Simulation summary

sphalerite (zinc sulphide) | vdW-DF3-opt2 | cell volume per atom 19.7 Å³ per atom; vs experiment: volume = 19.78 Å³/atom (diffraction)
Cs2In2(Te4O10)(TeO3)2 (P-1) | r2SCAN+rVV10 | cell volume per atom 17.8 Å³ per atom; vs experiment: volume = 17.95 Å³/atom (298 K, diffraction)
K2AgIn3Se6 (C2/c) | SCAN | cell volume per atom 30.3 Å³ per atom; vs experiment: volume = 29.69 Å³/atom (293 K, diffraction)
Na2Zn3(SeO3)4 (C2/c) | r2SCANh | cell volume per atom 14.1 Å³ per atom; vs experiment: volume = 14.16 Å³/atom (293 K, diffraction)
1T-nickel ditelluride | LDA | cell volume per atom 21.3 Å³ per atom; vs experiment: volume = 22.94 Å³/atom (diffraction)
B20 RuGe (P2_13) | HSE06 | cell volume per atom 14.1 Å³ per atom
CuAl2-type iron digermanide | HSEsol | cell volume per atom 14.3 Å³ per atom
orthorhombic perovskite SZO (Pnma) | optB86b-vdW | cell volume per atom 13.9 Å³ per atom; vs experiment: volume = 13.79 Å³/atom (diffraction)
La3CuO2S3 (Pnma) | PBE | cell volume per atom 19.5 Å³ per atom; vs experiment: volume = 19.20 Å³/atom (diffraction)
cubic calcium zirconate (Pm-3m) | vdW-DF3-opt2 | cell volume per atom 13.9 Å³ per atom; vs experiment: volume = 12.99 Å³/atom (diffraction)
CrB-type scandium monosilicide | optB86b-vdW | cell volume per atom 17.9 Å³ per atom
cubic scandia (Ia-3) | BLYP | cell volume per atom 12.4 Å³ per atom; vs experiment: volume = 11.96 Å³/atom (diffraction)
monoclinic WO3 (P21/c) | r2SCAN+D4 | cell volume per atom 13.1 Å³ per atom; vs experiment: volume = 13.22 Å³/atom (diffraction)
PbCrO4 (lead chromate) (P2_1/c) | MS2 | cell volume per atom 14.6 Å³ per atom; vs experiment: volume = 14.67 Å³/atom (diffraction)
tetragonal SrC2 (I4/mmm) | rVV10 | cell volume per atom 19.1 Å³ per atom; vs experiment: volume = 19.09 Å³/atom (diffraction)
RbH2PO4 (I-42d) | r2SCANh | cell volume per atom 12.9 Å³ per atom; vs experiment: RbH2PO4 (Fdd2): volume = 13.04 Å³/atom (diffraction)
L12 LuPt3 (Pm-3m) | PBE | cell volume per atom 17.0 Å³ per atom; vs experiment: volume = 16.33 Å³/atom (diffraction)
beta-iron monoboride | PBE+D3 | cell volume per atom 7.8 Å³ per atom; vs experiment: volume = 8.23 Å³/atom (300 K, diffraction)
NiSO4 (nickel(II) sulfate) (Cmcm) | PBE0 | cell volume per atom 10.8 Å³ per atom; vs experiment: volume = 10.68 Å³/atom (diffraction)
BaFeSi4O10 (P4/ncc) | HSEsol | cell volume per atom 14.1 Å³ per atom; vs experiment: volume = 14.19 Å³/atom (diffraction)
scheelite-type calcium molybdate | B3LYP | cell volume per atom 13.5 Å³ per atom; vs experiment: volume = 12.98 Å³/atom (diffraction)
URu2Si2 (I4/mmm) | LAK | cell volume per atom 17.0 Å³ per atom; vs experiment: volume = 17.16 Å³/atom (diffraction)
scheelite strontium tungstate | PBE+D3 | cell volume per atom 14.8 Å³ per atom
CuNb3O8 (P2_1/c) | HSEsol | cell volume per atom 11.4 Å³ per atom; vs experiment: volume = 11.67 Å³/atom (diffraction)